{"compound": "MgSn4Se5", "space_group": "R-3m, no. 166", "system": "-1% biaxial strain parallel to (0001)", "method": "DFT-PBEsol", "remark": "without LO-TO splitting", "highest Γ-point phonon frequency [cm⁻¹]": 232}
{"compound": "BiSbTe3", "space_group": "P2/m, no. 10", "system": "at 0.5 GPa", "method": "PET-OMAD-S+D3(BJ) (machine-learned potential)", "remark": "without LO-TO splitting", "highest Γ-point phonon frequency [cm⁻¹]": 155, "expt.": "BiSbTe3 (alloy, R-3m) at ambient pressure: highest zone-centre phonon 155.5 cm⁻¹ (Raman)"}
{"compound": "Cd4ZnS3Te2", "space_group": "R3m, no. 160", "method": "SevenNet-0+D3(BJ) (machine-learned potential)", "remark": "without LO-TO splitting", "highest Γ-point phonon frequency [cm⁻¹]": 294}
{"compound": "hexagonal tungsten carbide", "space_group": "P-6m2, no. 187", "system": "[0001] axis strained by +2.4%, remaining dimensions unchanged", "method": "rev-vdW-DF2", "remark": "without LO-TO splitting", "highest Γ-point phonon frequency [cm⁻¹]": 584}
{"compound": "Zn2SnSiN4", "space_group": "Pm, no. 6", "method": "DFT-PBEsol", "remark": "without LO-TO splitting", "highest Γ-point phonon frequency [cm⁻¹]": 906}
{"compound": "Ca3Ag2Ge", "space_group": "P4/mmm, no. 123", "method": "MACE-MPA-0 (machine-learned potential)", "remark": "without LO-TO splitting", "highest Γ-point phonon frequency [cm⁻¹]": 164}
{"compound": "CsRbK2Cl4", "space_group": "P2/m, no. 10", "method": "WC", "remark": "without LO-TO splitting", "highest Γ-point phonon frequency [cm⁻¹]": 157}
{"compound": "K2CaTe2", "space_group": "Ibam", "method": "DFT-PBEsol", "remark": "without LO-TO splitting", "highest Γ-point phonon frequency [cm⁻¹]": 248}
{"compound": "RbCl2F", "space_group": "P4/mmm, no. 123", "system": "[100] axis strained by +1%, remaining dimensions unchanged", "method": "DFT-PBEsol", "remark": "without LO-TO splitting", "highest Γ-point phonon frequency [cm⁻¹]": 441}
{"compound": "TiSi4C5", "space_group": "I-4", "method": "GFN1-xTB (tight binding)", "remark": "without LO-TO splitting", "highest Γ-point phonon frequency [cm⁻¹]": 736}
{"compound": "GaAl4As2Bi3", "space_group": "I-4m2", "method": "PET-OMAD-S (machine-learned potential)", "remark": "without LO-TO splitting", "highest Γ-point phonon frequency [cm⁻¹]": 324}
{"compound": "Zr2SSe2Te", "space_group": "P3m1, no. 156", "system": "cell parameters taken from Sn2SSe2Te", "method": "r²SCAN+D3(BJ)", "remark": "without LO-TO splitting", "highest Γ-point phonon frequency [cm⁻¹]": 294}